{"formula": "tetragonal Np2Pd2In", "sg": "#127", "case": "(100) slab, 3.8 Å thick", "xc": "HSE06", "remark": "not the ground state", "calculated band gap E_g [eV]": 0.0}
{"formula": "hexagonal Nb4SnC2S", "sg": "#187", "case": "(11-20) slab, 4.9 Å thick", "xc": "HSE06", "calculated band gap E_g [eV]": 0.0}
{"formula": "CoSI", "sg": "C2/m", "case": "sheet, 2 layers", "xc": "evGW0@r²SCAN", "calculated band gap E_g [eV]": 1.8}
{"formula": "trigonal sodium fluorotitanate (Na2TiF6)", "sg": "#162", "xc": "HSE06", "calculated band gap E_g [eV]": 7.2}
{"formula": "orthorhombic KInS", "sg": "#63", "case": "(001) slab, 15.0 Å thick", "xc": "HSE06", "calculated band gap E_g [eV]": 1.0}
{"formula": "orthorhombic magnesium cyanamide (MgCN2)", "sg": "#62", "case": "(010) slab, 4.9 Å thick", "xc": "HISS", "calculated band gap E_g [eV]": 4.9}
{"formula": "triclinic Sc4SiGe3O14", "sg": "#1", "xc": "M05-2X", "calculated band gap E_g [eV]": 9.7}
{"formula": "YbMn2Ge2", "sg": "I4/mmm", "case": "(100) surface, 5.8 Å film", "xc": "PBEsol", "calculated band gap E_g [eV]": 0.0}
{"formula": "orthorhombic USeTe", "sg": "#62", "case": "(110) slab, 3.7 Å thick", "xc": "r²SCAN", "calculated band gap E_g [eV]": 0.5}
{"formula": "hexagonal Y3PdAl3Si2", "sg": "#189", "case": "(10-10) slab, 11.8 Å thick", "xc": "HSEsol", "calculated band gap E_g [eV]": 0.0}
{"formula": "monoclinic SnSSe", "sg": "#12", "case": "sheet, 1L", "xc": "PBEsol+D3(BJ)", "calculated band gap E_g [eV]": 0.9, "observed": "SnSSe (alloy, P-3m1): band gap 1.59 eV (nanostructure, diffuse reflectance)"}
{"formula": "MoAl4", "sg": "I4/m", "case": "(100) surface, 16.4 Å film", "xc": "LDA", "calculated band gap E_g [eV]": 0.0}
{"formula": "HfZr4Zn", "sg": "P4/mmm", "case": "(110) surface, 6.6 Å film", "xc": "PBEsol", "calculated band gap E_g [eV]": 0.0}
{"formula": "In2PSb", "sg": "Cm", "case": "(010) surface, 10.9 Å film", "xc": "HISS+SOC", "calculated band gap E_g [eV]": 1.5}
{"formula": "monoclinic Ba2AlSiP", "sg": "#11", "case": "(010) slab, 13.0 Å thick", "xc": "HSE06", "calculated band gap E_g [eV]": 0.7}
{"formula": "orthorhombic Ni5Sn", "sg": "#65", "case": "(100) slab, 3.7 Å thick", "xc": "HSE06", "calculated band gap E_g [eV]": 0.0}
{"formula": "Sc3ZrO", "sg": "Cm", "xc": "HSE06", "calculated band gap E_g [eV]": 0.0}
{"formula": "trigonal Ba2PdSn6", "sg": "#164", "case": "(10-10) slab, 5.9 Å thick", "xc": "PBEsol", "calculated band gap E_g [eV]": 0.0}
{"formula": "orthorhombic Hf3Zr6N", "sg": "#36", "case": "(010) slab, 8.4 Å thick", "xc": "HSE03", "calculated band gap E_g [eV]": 0.0}
{"formula": "Lu4Sc2Zn5Si", "sg": "Cm", "xc": "r²SCAN", "calculated band gap E_g [eV]": 0.0}
{"formula": "ZnPbF6", "sg": "R-3", "xc": "vdW-DF3-opt2", "calculated band gap E_g [eV]": 1.9}
{"formula": "monoclinic V6C5", "sg": "#12", "case": "(110) slab, 8.4 Å thick", "xc": "HSE06", "calculated band gap E_g [eV]": 0.0, "observed": "bulk V6C5 (phase not stated): band gap 0 eV (metallic, no gap)"}
{"formula": "FePd5", "sg": "Cmmm", "case": "(010) surface, 17.2 Å film", "xc": "HSE06", "calculated band gap E_g [eV]": 0.0}
{"formula": "Hf4NbZn5", "sg": "P4/mmm", "xc": "PBEsol", "calculated band gap E_g [eV]": 0.0}
{"formula": "monoclinic Pd2Au5Ag2", "sg": "#12", "case": "(001) slab, 8.1 Å thick", "xc": "HISS", "calculated band gap E_g [eV]": 0.0}
{"formula": "orthorhombic CoNi3Al3", "sg": "#44", "case": "(100) slab, 5.3 Å thick", "xc": "HSE06", "calculated band gap E_g [eV]": 0.0}
{"formula": "hexagonal SrCuAs", "sg": "#187", "case": "(11-20) slab, 8.3 Å thick", "xc": "HSE06", "calculated band gap E_g [eV]": 0.9}
{"formula": "triclinic Ni8SnAs2", "sg": "#2", "case": "(001) slab, 18.0 Å thick", "xc": "HSE06", "calculated band gap E_g [eV]": 0.0}
{"formula": "CoNiCuAl", "sg": "F-43m", "case": "(110) surface, 7.9 Å film", "xc": "PBEsol+DMFT", "calculated band gap E_g [eV]": 0.0}
{"formula": "monoclinic Ca3HfZr2N6", "sg": "#12", "case": "(100) slab, 7.0 Å thick", "xc": "LDA", "calculated band gap E_g [eV]": 0.6}
{"formula": "GaAl4As2Sb3", "sg": "I-4m2", "case": "(100) surface, 8.4 Å film", "xc": "HISS", "calculated band gap E_g [eV]": 1.5}
{"formula": "monoclinic Sc8AgGa2", "sg": "#12", "xc": "LDA", "calculated band gap E_g [eV]": 0.0}